Computed values

Q: What does MACE-MPA-0 (machine-learned potential) give for tetragonal RuMo2 (space group I4/mmm)?
A: The V/N is 15.2 Å3/atom.

Q: What does DFT-PBE give for trigonal Al5InSb6 (space group P31m) (under biaxial strain of -2% in the (0001) plane)?
A: The V/N is 30.3 Å3/atom.

Task: estimate the DFT-PBE result for hexagonal SiIn (space group P6_3mc).
Answer: V/N 27.5 Å3/atom

Q: What does bond-order (force field) give for rhombohedral ordered Cd0.5Zn0.5Te (space group R3m) (under biaxial strain of -1.5% in the (0001) plane)?
A: The V/N is 30.1 Å3/atom.

In experiments on NiTi (P21/m), the volume is 13.73 Å³/atom (diffraction).
Task: estimate the DFT-PBE result for B2 NiTi (space group Pm-3m).
Answer: V/N 13.6 Å3/atom

Experiment gives unstrained Ca2SnO4 (Pbam) a volume of 13.02 Å³/atom (diffraction).
Q: What does DFT (r2SCAN) give for orthorhombic Ca2SnO4 (space group Pbam) (-1.5% uniaxial strain parallel to [001])?
A: The V/N is 12.9 Å3/atom.

Task: estimate the DFT-PBE result for tetragonal HfS2 (space group P4_2/nmc).
Answer: V/N 20.4 Å3/atom

Q: What does SevenNet-l3i5 (machine-learned potential) give for triclinic TiGe2S2O4 (space group P1)?
A: The V/N is 18.7 Å3/atom.

Q: What does GFN1-xTB (tight binding) give for 2H-Si0.5Ge0.5 (-1.5% uniaxial strain parallel to [1-100])?
A: The V/N is 23.0 Å3/atom.

Q: What does DFT-PBE give for ZrWO5 (space group I4mm)?
A: The V/N is 19.8 Å3/atom.

Task: estimate the PET-MAD-S 1.6 (machine-learned potential) result for rhombohedral PbCaTi2O6 (space group R3m).
Answer: V/N 12.0 Å3/atom

Q: What does DFT-PBE give for trigonal Ta3Mo3C4Si2 (space group P-3m1)?
A: The V/N is 12.5 Å3/atom.

Q: What does PET-OMat-S (machine-learned potential) give for AgPd2Sb (space group R-3m) (at 4.5 GPa)?
A: The V/N is 17.2 Å3/atom.

Task: estimate the r²SCAN+D3(BJ) result for monoclinic Mg2CdSn5O8 (space group Pm) (P = 2 GPa).
Answer: V/N 16.1 Å3/atom

Q: What does DFT-PBEsol give for monoclinic Ca4GeN4 (space group P2_1/c) (under biaxial strain of -1.5% in the (010) plane)?
A: The V/N is 14.8 Å3/atom.

Q: What does rigid-ion Morse (force field) give for cubic TiGeO4 (space group F-43m) (P = 1.5 GPa)?
A: The V/N is 21.7 Å3/atom.

Task: estimate the DFT-PBEsol result for trigonal ordered Mg0.25Zn0.75S0.5Se0.5 (space group P3m1).
Answer: V/N 21.6 Å3/atom

Task: estimate the DFT-PBE result for tetragonal ordered Sr0.5Ba0.5TiO3 (space group P4/mmm).
Answer: V/N 12.7 Å3/atom

Task: estimate the PBE+D3(BJ) result for monoclinic AgInCl4 (space group C2/m).
Answer: V/N 25.1 Å3/atom

Q: What does PET-OMAD-S (machine-learned potential) give for rhombohedral Cd6Se5Te (space group R3)?
A: The V/N is 29.1 Å3/atom.

Q: What does DFT (LDA) give for orthorhombic Cd3Mg4O7 (space group Imm2) (-0.5% uniaxial strain parallel to [010])?
A: The V/N is 13.3 Å3/atom.

Task: estimate the SevenNet-l3i5 (machine-learned potential) result for monoclinic NbW6MoPt4 (space group Pm) (under biaxial strain of -1% in the (010) plane).
Answer: V/N 15.9 Å3/atom

Task: estimate the SevenNet-0 (machine-learned potential) result for phenacite-type Ge3N4 (under biaxial strain of +1% in the (0001) plane).
Answer: V/N 12.9 Å3/atom

Task: estimate the PBE+D3(BJ) result for hexagonal ZnSiN2 (space group P-6m2).
Answer: V/N 11.5 Å3/atom

When TiC (Fm-3m) is measured, the volume is 10.13 Å³/atom (diffraction).
Task: estimate the revTPSS result for TiC (space group P63/mmc).
Answer: V/N 12.1 Å3/atom

Q: What does DFT (LDA) give for trigonal GaAl2N3 (space group P-3m1)?
A: The V/N is 10.0 Å3/atom.

Q: What does MACE-MPA-0 (machine-learned potential) give for monoclinic TiSiO4 (space group C2)?
A: The V/N is 18.3 Å3/atom.

Q: What does PBE+D3(BJ) give for monoclinic WSnS2Te2 (space group Cm)?
A: The V/N is 23.5 Å3/atom.

As measured, ScAs (Fm-3m) has a volume of 20.39 Å³/atom (diffraction).
Task: estimate the DFT (r2SCAN) result for rock-salt ScAs (space group Fm-3m).
Answer: V/N 20.6 Å3/atom

As measured, unstrained PdTe2 (P-3m1) has a volume of 23.90 Å³/atom (113 K, diffraction).
Task: estimate the DFT-PBEsol result for trigonal PdTe2 (space group P-3m1) (+2% uniaxial strain parallel to [1-100]).
Answer: V/N 24.0 Å3/atom

As measured, AgI (P6mm) has a volume of 34.45 Å³/atom (diffraction).
Task: estimate the DFT-PBEsol result for NaCl-type AgI.
Answer: V/N 26.8 Å3/atom

Q: What does DFT-PBE give for cubic ordered In0.75Al0.25P (space group P-43m) (under biaxial strain of +2.4% in the (001) plane)?
A: The V/N is 25.6 Å3/atom.